First-principles data

We ran DFT-HSE06 on a (0001) film of Ba3GaN3 (about 8 Å thick (on the ordered crystal's own axes), with In for the outermost Ga) and found that its calculated E$_{gap}$ is 1.42 eV.
We ran PBEsol+D3(BJ) on the (100) surface plane of argutite (germania) (t$_{film}$ = 8.9 Å) and found that its calculated E$_{gap}$ is 2.14 eV. As measured, bulk GeO2 (rutile, P42/mnm) has a band gap of 4.6 eV (single crystal, spectroscopic ellipsometry).
When SnGaTe$_{2}$ [P4/mmm] is calculated with DFT-r2SCAN, the calculated E$_{gap}$ is 0.00 eV.
When ZrCdAu$_{6}$Se$_{4}$S$_{2}$ [P1] is calculated with DFT-PBE, the calculated E$_{gap}$ is 0.42 eV.
When the (001) surface of galena (PbS) [Fm-3m] (15.0 Å film) is calculated with HSEsol, the calculated E$_{gap}$ is 1.27 eV. Measurements on bulk PbS (Fm-3m) find a band gap of 0.41 eV (powder, diffuse reflectance).
When ordered In$_{0.5}$Ga$_{0.5}$P [P3m1] is calculated with DFT-PBE, the calculated E$_{gap}$ is 0.49 eV. Measurements on In0.5Ga0.5P (alloy, F-43m) find a band gap of 1.9 eV (298 K, direct, random alloy (disordered Ga/In)).
We ran RPBE on a film, in (11$\bar{2}$0) orientation, of ordered Ga$_{0.5}$Al$_{0.5}$N (approximately 8 Å thick, with In on the outermost Ga sites) and found that its calculated E$_{gap}$ is 1.43 eV.
We ran RPBE on ordered InSb$_{0.4}$As$_{0.6}$ [C2] and found that its calculated E$_{gap}$ is 0.00 eV. Experimentally, InSb0.4As0.6 (random alloy without CuPt ordering, F-43m) has a band gap of 0.12 eV (film, 13 K, photoluminescence).
When Ni$_{3}$Co$_{6}$V$_{2}$Ta [R$\bar{3}$m] is calculated with DFT-r2SCAN (remark: doubtful), the calculated E$_{gap}$ is 0.00 eV.
When In3AlGa2Se6 [Cm] is calculated with PBE+D3(BJ), the calculated E$_{gap}$ is 0.95 eV.
We ran DFT-PBEsol on the (010) SnSi$_{5}$ surface [Imm2] (slab thickness 11.9 Å, H-passivated) and found that its calculated E$_{gap}$ is 0.51 eV.
When ordered Sc$_{0.75}$Ga$_{0.25}$N [C2/m] is calculated with PBEsol0, the calculated E$_{gap}$ is 2.31 eV.
We ran PBE+D3 on the (11$\bar{2}$0) ZnCu surface [R$\bar{3}$m] (t$_{film}$ = 3.9 Å) and found that its calculated E$_{gap}$ is 0.00 eV. In experiments on bulk ZnCu (Pm-3m), the band gap is 0 eV (metallic, no gap).
We ran WC on the (010) Ga$_{2}$InAs$_{3}$ surface [Imm2] (t$_{film}$ = 6.2 Å) (remark: doubtful: the gap is so narrow that the bands may be crossed or inverted) and found that its calculated E$_{gap}$ is 0.11 eV.
When ordered InTe$_{0.25}$Se$_{0.25}$S$_{0.5}$ [P3m1] is calculated with PBEsol+D3 (remark: doubtful: the gap is so narrow that the bands may be crossed or inverted), the calculated E$_{gap}$ is 0.14 eV.
When SnSiGeN$_{4}$ [Pm] is calculated with DFT-HSE06, the calculated E$_{gap}$ is 3.18 eV.
When a freestanding sheet of 1T-tin diselenide (1-layer-thick film) is calculated with HSE06@PBE, the calculated E$_{gap}$ is 1.38 eV. Experimentally, bulk SnSe2 (P-3m1) has a band gap of 1.03 eV.
When a freestanding sheet of alpha-platinum dioxide [P6$_{3}$mc] (1-layer-thick film) is calculated with PBE+D3(BJ), the calculated E$_{gap}$ is 1.69 eV. Experiment gives PtO2 (P-3m1) a band gap of 1.3 eV (film, optical).
We ran DFT-PBEsol on CaCuP [P63/mmc] and found that its calculated E$_{gap}$ is 0.00 eV. In the lab, CaCuP (hexagonal, planar Cu-P sheets, P63/mmc) shows a band gap of 0.9 eV (film, optical transmission and reflection).
We ran HSE03 on the (110) zinc-blende aluminum nitride surface (t$_{film}$ = 7.8 Å) and found that its calculated E$_{gap}$ is 3.23 eV. In experiments on bulk AlN (zincblende, F-43m), the band gap is 5.34 eV.
We ran HSE06@PBE on ordered In$_{0.5}$Al$_{0.5}$P$_{0.5}$As$_{0.5}$ [R3m] and found that its calculated E$_{gap}$ is 1.29 eV.
When the (110) AgIrRu$_{2}$ surface [Pmmm] (t$_{film}$ = 8.9 Å) is calculated with DFT-PBE, the calculated E$_{gap}$ is 0.00 eV.
We ran optB88-vdW on the (11$\bar{2}$0) AlScMgO$_{4}$ surface [R3m] (t$_{film}$ = 8.1 Å) and found that its calculated E$_{gap}$ is 3.84 eV.
When the (001) surface of AgP2 [P21/c] (7.2 Å film) is calculated with DFT-PBE (remark: doubtful: the gap is so narrow that the bands may be crossed or inverted), the calculated E$_{gap}$ is 0.04 eV.